{"formula": "CrCoSi (013)", "sg": "Pnma, No. 62", "xc": "r2SCAN", "surface energy per unit area [J m-2]": 2.53}
{"formula": "MnSiO3", "sg": "P21/c", "xc": "r²SCAN+U", "remark": "without scattering by spins", "a-axis lattice thermal conductivity κ_lat at room temperature (r2SCAN+U, phonon BTE) [W/(m K)]": 3.42, "b-axis lattice thermal conductivity κl at room temperature from Boltzmann transport theory at the r²SCAN+U level [W/(m K)]": 2.81, "lattice thermal conductivity along the c axis at room temperature (BTE, r2SCAN+U) [W/(m K)]": 5.55, "maximum directional κL at room temperature from the r2SCAN+U phonon Boltzmann transport equation [W/(m K)]": 5.79, "r2SCAN+U BTE mean phonon thermal conductivity at room temperature neglecting phonon-isotope scattering [W/(m K)]": 3.77}
{"formula": "beta-MgMoO4", "sg": "C2/m, No. 12", "xc": "BSE on r²SCAN", "linear dichroism in O K-edge XAS [Mb]": 3.25, "energy of the first O K-edge peak below the conduction band minimum (BSE) [eV]": 3.0}
{"formula": "orthorhombic MgSiN2", "case": "temperature: 300", "xc": "PBEsol", "largest eigenvalue of the κl tensor at room temperature (Peierls–Boltzmann equation, DFT-PBEsol) [W/(m K)]": 55.01, "average κL at room temperature without isotope scattering (PBEsol, phonon BTE) [W/(m K)]": 54.67, "relative contribution of four-phonon processes to the scattering of heat-carrying modes at room temperature, from the Boltzmann transport equation with the PBEsol functional [%]": 2.5, "phonon mean free path at 50% cumulative lattice thermal conductivity at room temperature (BTE, PBEsol) [nm]": 195.0, "a-axis lattice thermal conductivity at room temperature (BTE, PBEsol) [W/(m K)]": 47.86, "κL along b at room temperature (BTE, PBEsol) [W/(m K)]": 55.01, "experiment": "thermal conductivity = 23 W/(m K) (polycrystal, 300 K)"}
{"formula": "Cd3ZnSe4", "sg": "I-42m, No. 121", "xc": "r²SCAN+rVV10", "bulk modulus [GPa]": 57}
{"formula": "Ba2MnTe3", "sg": "Pnma, No. 62", "case": "temperature: 500, grain: 50", "xc": "r2SCAN", "remark": "without scattering by spins", "lattice contribution to the thermal conductivity at 500 K, maximized over direction (Boltzmann equation, r2SCAN functional) [W/(m K)]": 0.99, "isotopically pure average lattice thermal conductivity at 500 K (r2SCAN, BTE) [W/(m K)]": 0.73, "κ_lat along the a axis at 500 K from the phonon Boltzmann equation in r2SCAN [W/(m K)]": 0.61, "b-axis κl at T = 500 K obtained by solving the BTE with the r²SCAN functional [W/(m K)]": 0.99, "lattice contribution to the c-axis thermal conductivity at 500 K from Boltzmann transport theory at the r2SCAN level [W/(m K)]": 0.59}
{"formula": "K2AuBi", "sg": "Cmcm", "xc": "r²SCAN+rVV10", "magnetization M [Bohr magnetons per atom]": 0.00}
{"formula": "Sc4Bi3Se", "sg": "Cmmm, No. 65", "xc": "r2SCAN", "width of the spectral range with hyperbolic behavior [eV]": 0.00, "metric chroma (C*)": 2, "L*": 71, "colour coordinate a*": 0.00, "colour coordinate b*": -2, "minimum ħω_p over polarizations [eV]": 3.10}